{"compound": "Fe2Pt3Co", "space_group": "C2/m", "method": "r2SCAN+rVV10", "ΔHf [eV/atom]": -0.31}
{"compound": "In4PAs3", "space_group": "Amm2", "method": "PET-OMat-S (machine-learned potential)", "volume [A^3/atom]": 28.8}
{"compound": "InGaPSb", "space_group": "Cm", "method": "PBEsol", "ΔHf [eV/atom]": -0.15}
{"compound": "In3GaSe3S", "space_group": "Cm", "system": "+0.5% uniaxial strain parallel to [001]", "method": "rVV10", "lowest zone-centre optic mode frequency (negative when imaginary) [cm-1]": 41.32}
{"compound": "RbAuS2O8", "space_group": "P-1", "method": "r2SCAN", "lattice parameter along the a axis [Å]": 4.222, "lattice constant c [Å]": 8.891, "density [g cm⁻³]": 4.428, "mean nearest-neighbor separation [Å]": 1.650, "average nearest-neighbor distance around S (CN = 4) [Å]": 1.490, "expt.": "a = 4.236, b = 4.975, c = 8.89 Å (single crystal, single-crystal diffraction, on the paper's own axes)"}
{"compound": "Nb3Te2", "space_group": "I4/mmm", "method": "r2SCAN+D3(BJ)", "lattice parameter along the a axis [Å]": 3.492, "lattice constant c [Å]": 18.26, "density [g cm⁻³]": 7.960, "mean nearest-neighbor separation [Å]": 2.878, "shortest bond length from Te to its first coordination sphere [Å]": 2.874, "longest Te bond length in the first coordination shell [Å]": 2.983}
{"compound": "Si4C3Ge", "space_group": "Pmm2", "system": "+2% equibiaxial strain in (001), other strain components zero", "method": "PBEsol", "remark": "without LO-TO splitting", "highest phonon wavenumber at q = 0 (without LO–TO splitting) [cm-1]": 760}
{"compound": "Ba2Lu2O5", "space_group": "P4/mmm", "system": "at 4 GPa", "method": "HSE06", "theoretical minimum direct band gap [eV]": 3.510}